- Rh<sub>7</sub>Au<sub>5</sub>Be<sub>10</sub> (Amm2, no. 38): r²SCAN volume 11.7 Å³ per atom
- LaPt<sub>4</sub>In (F-43m, no. 216): r²SCAN volume 19.0 Å³ per atom
- Rb6Cu3Mn2TaSe4S8 (Fddd): r²SCAN volume 28.2 Å³ per atom
- Sc<sub>3</sub>AsSe<sub>2</sub> (Immm, no. 71): r²SCAN volume 20.5 Å³ per atom
- Sr<sub>2</sub>Zr<sub>5</sub>N<sub>8</sub> (Cm, no. 8): r²SCAN volume 14.7 Å³ per atom
- Hg<sub>2</sub>Ti<sub>3</sub>O<sub>8</sub> (C2/c, no. 15): r²SCAN volume 12.7 Å³ per atom
- Li<sub>3</sub>Pr<sub>3</sub>W<sub>2</sub>O<sub>12</sub> (Ia-3d, no. 230): r²SCAN volume 12.4 Å³ per atom
- YAl7N8 (Cm): r²SCAN volume 11.3 Å³ per atom
- Li<sub>3</sub>Au<sub>5</sub> (Cmmm, no. 65): r²SCAN volume 15.7 Å³ per atom
- Cd3Te2Br2 (P42/nmc): r2SCAN+rVV10 volume 32.6 Å³ per atom
- Y4NiO7 (C2/m): r²SCAN volume 12.7 Å³ per atom
- Na<sub>2</sub>Tl<sub>5</sub>Ag<sub>3</sub>Mg<sub>2</sub>Hg<sub>2</sub>S<sub>14</sub> (C222, no. 21): r²SCAN volume 25.8 Å³ per atom
- NaGaS2 (C2): r2SCAN+rVV10 volume 21.2 Å³ per atom
- Mo<sub>7</sub>Si<sub>16</sub>PO<sub>48</sub> (P1, no. 1): r2SCAN+U volume 11.7 Å³ per atom
- Al<sub>3</sub>AsS<sub>3</sub> (C222<sub>1</sub>, no. 20): r2SCAN+rVV10 volume 22.0 Å³ per atom
- Pt<sub>3</sub>Sn (P-6m2, no. 187): GGA-PBEsol volume 16.1 Å³ per atom [expt.: Pt3Sn (Pm-3m): volume = 16.00 Å³/atom (diffraction)]
- Ag2MoO4 (Fd-3m): HSEsol volume 14.1 Å³ per atom [expt.: volume = 14.45 Å³/atom (298 K, diffraction)]
- Pb<sub>3</sub>As<sub>2</sub>S<sub>8</sub> (R-3c, no. 167): r²SCAN volume 26.3 Å³ per atom
- cubic perovskite PrAlO<sub>3</sub>: r²SCAN volume 10.7 Å³ per atom [expt.: PrAlO3 (R-3c): volume = 10.78 Å³/atom (diffraction)]
- LiMoIn<sub>26</sub>P<sub>26</sub> (R3m, no. 160): r2SCAN+rVV10 volume 24.9 Å³ per atom
- NASICON-type Na<sub>4</sub>Zr<sub>2</sub>Si<sub>3</sub>O<sub>12</sub>: r²SCAN volume 12.9 Å³ per atom [expt.: volume = 12.87 Å³/atom (diffraction)]
- LaYPd5Si2 (P4/mmm): r²SCAN volume 17.8 Å³ per atom
- Ca<sub>2</sub>HfO<sub>4</sub> (P4<sub>1</sub>22, no. 91): r²SCAN volume 14.7 Å³ per atom
- Cs<sub>4</sub>KCuO<sub>3</sub> (Immm, no. 71): r²SCAN volume 28.2 Å³ per atom
- Cu<sub>2</sub>NiSiTe<sub>4</sub> (I-42m, no. 121): HSE volume 25.9 Å³ per atom
- K<sub>8</sub>Sn<sub>4</sub>(AsO<sub>3</sub>)(AsO<sub>4</sub>)<sub>7</sub> (P3, no. 143), no spin: r²SCAN volume 16.7 Å³ per atom
- Hf<sub>4</sub>TaN<sub>4</sub>H (I4/m, no. 87): GGA-PBEsol volume 11.1 Å³ per atom
- Bi12In19IrO48 (R-3), no spin: r2SCANh volume 14.7 Å³ per atom
- Ni<sub>38</sub>TeO<sub>40</sub> (Cm, no. 8): r2SCAN+U volume 9.4 Å³ per atom
- LiCa4FePd10O16 (I-42m): r²SCAN volume 11.8 Å³ per atom
- Ti6TaPd9 (Fmmm): r²SCAN volume 15.6 Å³ per atom
- Mg<sub>15</sub>Si (P-6m2, no. 187): r²SCAN volume 21.8 Å³ per atom